Calculated properties

| formula | space group | case | functional | remark | result | lab value |
|---|---|---|---|---|---|---|
| Ti2Na2Sb2O | I4/mmm, no. 139 | - | HSEsol | - | lattice parameter a 4.121 Å; cell length c 16.453 Å | a = 4.153, c = 16.56 Å (diffraction) |
| CsCl-type MgLa | - | - | vdW-DF3-opt2 | - | heat of formation -0.10 eV/atom | formation enthalpy = -0.126 eV/atom (298 K) |
| anti-ReO3 copper(I) nitride | - | - | optB88-vdW | the highest polar mode's | TO phonon wavenumber at the Brillouin zone centre 634 cm^-1 | - |
| Re2O7 (rhenium heptoxide) | P212121, no. 19 | - | PBE0 | it relaxed far from the starting structure | calculated band gap Eg 5.16 eV | - |
| D8m pentamolybdenum trisilicide | - | - | BEEF-vdW | - | lattice parameter a 9.689 Å; cell length c 4.917 Å | a = 9.643, c = 4.91 Å (D8m) |
| B2 cesium chloride | - | - | PET-MAD, Reuss's bound at 300 K, on a structure that the potential relaxed and DFT didn't | - | bulk elastic modulus 16 GPa | bulk modulus = 18.22 GPa (CsCl type, single crystal, 286 K, adiabatic, ultrasonic pulse) |
| half-Heusler yttrium platinum antimonide | - | - | DFT-PBEsol | - | average volume per atom 23.2 Å³ per atom | volume = 23.05 Å³/atom (diffraction) |
| covellite copper monosulfide | P63/mmc, no. 194 | - | PET-OMATPES (a learned potential that was trained on r2SCAN), at its own relaxed structure and not DFT's | - | heat of formation -0.28 eV/atom | formation enthalpy = -53.1 kJ/mol, or -0.275 eV/atom (298 K) |
| CrOCl (chromium(III) oxychloride) | Pmmn, no. 59 | - | PBE+U | - | lattice parameter a 3.231 Å; b lattice parameter 3.911 Å; cell length c 8.803 Å | a = 3.179 Å (on the paper's own axes) |
| CaWO4 | I41/a | - | HSEsol | - | rigidity modulus μ of the isotropic aggregate 35.5 GPa; isotropic Young's modulus 93.4 GPa; Poisson's ratio (polycrystalline average) 0.317; stiffness matrix element C11 153 GPa; stiffness matrix element C12 69.7 GPa; stiffness matrix element C13 46.8 GPa | shear modulus = 37.4 GPa (scheelite, single crystal, 298 K, isotropic average), Young's modulus = 96 GPa, Poisson's ratio = 0.31 (tetragonal, 293 K, Hill average of measured adiabatic single-crystal elastic constants), C11 = 143.9 GPa (300 K, ultrasound velocities), C12 = 63.5 GPa (300 K, ultrasound velocities), C13 = 39.2 GPa (tetragonal, single crystal, 298 K) |
| Ti2GeC MAX phase | P63/mmc | - | B3LYP | - | stiffness matrix element C33 285 GPa; stiffness matrix element C44 110 GPa; stiffness matrix element C66 94.0 GPa | - |
| ErCl3 (erbium(III) chloride) | C2/m, no. 12 | - | B3LYP | it relaxed far from the starting structure | lattice parameter a 6.980 Å; b lattice parameter 12.091 Å; cell length c 8.850 Å; β 105.56 ° | - |
| tetragonal Mn2Sb | P4/nmm | - | optB88-vdW | - | net spin moment 0.45 μ_B/atom | saturation moment per atom = 0.624 μB |
| K4Nb2S11 | Pca21 | - | PBE0 | - | calculated band gap Eg 3.05 eV | - |
| zircon-type holmium orthovanadate | - | - | r2SCAN+rVV10 | - | bulk elastic modulus 153 GPa | bulk modulus = 143 GPa (powder, high-pressure X-ray diffraction in argon) |
| θ-copper dialuminide | I4/mcm, no. 140 | - | AM05 | - | average volume per atom 14.4 Å³ per atom | volume = 14.96 Å³/atom (diffraction) |
| Re3B | Cmcm, no. 63 | - | revPBE | - | lattice parameter a 2.913 Å; b lattice parameter 9.421 Å; cell length c 7.355 Å | a = 2.89, b = 9.313, c = 7.258 Å (diffraction, on the paper's own axes) |
| Ta2K3AsSe11 | Cc, no. 9 | - | revPBE | - | lattice parameter a 15.631 Å; b lattice parameter 14.066 Å; cell length c 10.414 Å; β 98.02 ° | - |
| Mo2BC (molybdenum borocarbide) | Cmcm, no. 63 | - | r2SCANh | - | heat of formation -0.28 eV/atom | - |
| MgCr2O4 | Cmcm | - | DFT-PBE | - | bulk elastic modulus 183 GPa | bulk modulus = 185.4 GPa (with its pressure derivative fixed at 4, by x-ray diffraction under pressure) |
| wurtzite cadmium sulphide | - | - | DFT-r2SCAN | - | clamped-ion dielectric permittivity ε(∞) 5.40 | electronic permittivity = 5.25 (average over crystal directions) |
| B2 MgY | Pm-3m, no. 221 | - | BLYP | - | average volume per atom 28.0 Å³ per atom | volume = 27.20 Å³/atom (diffraction) |
| beta-cobalt aluminide | - | - | revTPSS | - | net spin moment 0.00 μ_B/atom | - |
| CuHgSe2O6 | P21/c, no. 14 | - | revTPSS | in its own antiferromagnetic order | net spin moment 0.00 μ_B/atom | - |
| InSmBa2Te5 | Cmc21, no. 36 | - | DFT-r2SCAN | - | average volume per atom 37.6 Å³ per atom | volume = 35.76 Å³/atom (153 K, diffraction) |
| hcp cadmium metal | - | - | r2SCAN+D4 | - | vL 3.14 km s⁻¹; transverse speed of sound 1.71 km s⁻¹; Debye characteristic temperature 194 K | longitudinal speed of sound = 2.78 km/s (plate (bulk) velocity), transverse speed of sound = 1.5 km/s (293 K, isotropic solid), Debye temperature = 168 K (from elastic constants) |
| beta-silver(I) iodide | - | - | LAK | - | calculated min. direct gap 1.95 eV | band gap = 2.8 eV (wurtzite, 300 K) |
| AlB2-type holmium diboride | - | - | MS2 | - | average volume per atom 11.6 Å³ per atom | volume = 11.85 Å³/atom (diffraction) |
| Ag8SiS6 | Pna21, no. 33 | - | r2SCAN0 | - | lattice parameter a 15.108 Å; b lattice parameter 7.483 Å; cell length c 10.592 Å | a = 15.024, b = 7.428, c = 10.533 Å (diffraction, on the paper's own axes) |
| NaMnF3 (sodium manganese trifluoride) | Pnma, no. 62 | - | HSE06+D3 | - | average volume per atom 12.5 Å³ per atom | volume = 12.76 Å³/atom (diffraction) |
| Sr(N3)2 (strontium azide) | Fddd, no. 70 | - | PBE0 | - | average volume per atom 15.2 Å³ per atom | - |
| cesium bismuth bromide perovskite | - | based on the r²SCAN-rVV10 crystal structure | r2SCAN0 | - | calculated band gap Eg 4.00 eV | optical gap = 2.46 eV (layered vacancy-ordered perovskite, powder, UV-vis reflectance) |